BLYP gives a (010) film of LaPt2GeSi (about 11 Å thick ({100} on the underlying tetragonal axes), with Sc for the outermost La) a vacuum work function of 4.0 eV.

GGA-PBE predicts that a N-for-C substitution (next to 2 Ta and 4 Zr) in Ta2ZrC3 (Pmmn) (8.33% N-doped) has a near-Fermi-level density of states (DOS, window half-width ≈ 0.4 eV) of 0.293 states/eV per atom.

GGA-PBEsol gives the neutral In vacancy (site 1 of 2) in c-diindium trioxide (40-atom host supercell, In-rich regime) a ΔE_f of 9.2 eV.

PET-OMat-S (machine-learned potential) gives an Al-for-Si substitution in nickel monosilicide (Pmmn) (1 of 16 replaced) (remark: doubtful: it relaxed to a cell whose proportions differ from the given one's by over 8%) a substitutional energy of -0.2 eV.

MACE-MPA-0 (machine-learned potential) predicts that ordered Si1.5Ge1.5N4 (R-3m) has a bulk modulus K of 247 GPa.

GGA-PBE predicts that antifluorite dipotassium selenide(111) (4.3-Å-thick slab) (remark: doubtful: it includes the strain energy of another functional's geometry) has a surface formation energy of 0.1 J/m².

GGA-PBEsol predicts that a neutral Mn vacancy in layered Li2MnO3 (C2/m) (36-atom cell) has a mean radial shift ⟨Δr⟩ of the defect's first neighbours (negative if inward) of 0.175 Å and a maximum host-atom displacement of 0.193 Å.

DFT-LDA gives Ga2AlInO6 (R3) (remark: doubtful: it includes the strain energy of another functional's geometry) a mixing energy relative to GaAlO3 and GaInO3 in the R32 structure of 1.272 meV per atom.

PET-OMAD-S (machine-learned potential) gives Ag3Mg(100) (I4/mmm) (6.1-Å-thick slab) a surface formation energy of 1.1 J/m².

PBE+D3(BJ) gives orthorhombic caesium lead bromide(010) (6.8-Å-thick slab) (remark: doubtful: it includes the strain energy of another functional's geometry) a surface formation energy of 0.3 J/m².

When ZnSe (F-43m) is measured, the volume is 22.55 Å³/atom (diffraction). GGA-PBE gives zinc monoselenide (I-4m2) a cell volume per atom of 24 Å3/atom.

GGA-PBEsol predicts that a Se-for-I substitution in RbCs3Br2I2 (R-3m) (1 of 8 replaced) has a substitutional energy of 2.7 eV.

r²SCAN predicts that B substituting for C in Li2CSe3 (P63/mcm) (25% B) (remark: doubtful) has a near-Fermi-level density of states (DOS, window half-width ≈ 0.4 eV) of 0.208 states/eV per atom.

PW91 gives the (11-20) surface of InGaBi2 (R-3m) (4.3 Å film) a vacuum work function of 4.3 eV.

PBE+D3(BJ) predicts that a sheet of BiScSTe2 (R3m) (1 layer) has a cleavage energy E_cl of 0.6 J/m².

HSE gives TaCuS3(001) (Pnma) (5.8-Å-thick slab) an electron affinity of 4.8 eV.